[GGA-PBE] ScAl2N3 in P-3m1, neutral N vacancy (next to 1 Al and 4 Sc), 36-site supercell (remark: doubtful: the moment doesn't fit the electron count, so bands are partly filled on this k-mesh): M_tot per cell = 0.749 μ_B, maximum spin magnetic moment on a single atom = 0.090 μ_B
[GGA-PBEsol] SrAl4 in I4/mmm, (100) surface, 4.4 Å film: work function = 3.79 eV; vs experiment: SrAl4 (body-centred tetragonal, I4/mmm): work function = 3.05 eV (film, (001) face, UPS secondary electron cutoff)
[GGA-PBEsol] Li2AuGa in F-43m, substitutional Ge on the Ga site, 1 of 8 replaced: electronic density of states near the Fermi level (within about 0.4 eV) = 0.297 states/eV per atom
[GGA-PBE] Bi-I, (11-20) facet, 4.6 Å thick film: theoretical band gap Eg = 0.00 eV; vs experiment: bulk Bi (R-3m): smallest direct gap = 0.01 eV (0 K, L-point gap of a semimetal, indirect band overlap)